Calculated properties

Al4Ga2As3Sb3 [No. 156] was studied in DFT (r2SCAN), where its a equals 4.196 angstrom, its c equals 20.56 angstrom, its mass density equals 4.435 g/cm3 and its nearest-neighbor distance averaged over all atoms equals 2.530 angstrom.
Mo3NbCN3 [No. 156] was studied in PET-OMat-S (machine-learned potential), where its E_f equals -0.49 eV per atom.
Within WC, MoV5 [No. 164] is found to have a mean atomic volume of 13.5 Å^3/atom.
Within DFT (r2SCAN), Tl3SbF6 [No. 146] is found to have a mh* (harmonic average over directions) of 1.877 m0.
Within hybrid DFT (HSE06), Mn5SeTe4 [No. 119] ((110)-layered antiferromagnetic order) is found to have a calculated band gap of 2.64 eV.
Within HSE12s, Pd4Ba2As3Sb [No. 115] is found to have a calculated band gap of 0.00 eV.
Hg2MgTe3 [No. 164] was studied in DFT-PBEsol, where its lowest zone-center optical phonon frequency (negative if imaginary) equals -34.04 1/cm.
Within PET-MAD-S 1.6+D3(BJ) (machine-learned potential), CsRbAu2SSe [Amm2] is found to have a B0 of 17 GPa.
Mg6Rh2Pt [P-3m1] was studied in SevenNet-0 (machine-learned potential), where its mean atomic volume equals 17.3 Å^3/atom.
SnMg2Te4 [No. 121] was studied in DFT-PBEsol, where its Debye temperature ΘD from the average sound velocity equals 143.9 K.
PbFe2Si [No. 123] was studied in DFT (r2SCAN) (remark: doubtful), where its E_f equals 0.34 eV per atom.
IrV11 [No. 71] was studied in optB88-vdW, where its calculated band gap equals 0.00 eV.
In experiments on CdO (Fm-3m), the volume is 12.95 Å³/atom (diffraction). zincblende CdO was studied in DFT-PBEsol, where its mean atomic volume equals 16.3 Å^3/atom.
Within DFT-PBEsol, LaYCN2O2 [P3m1] is found to have a mean atomic volume of 14.9 Å^3/atom.
CuZn2Y2 [No. 12] was studied in DFT-PBEsol, where its B0 equals 75 GPa.
Within CHGNet 0.3.0 (machine-learned potential), PbFeBa2O6 [No. 225] (remark: not the ground state) is found to have a B0 of 103 GPa.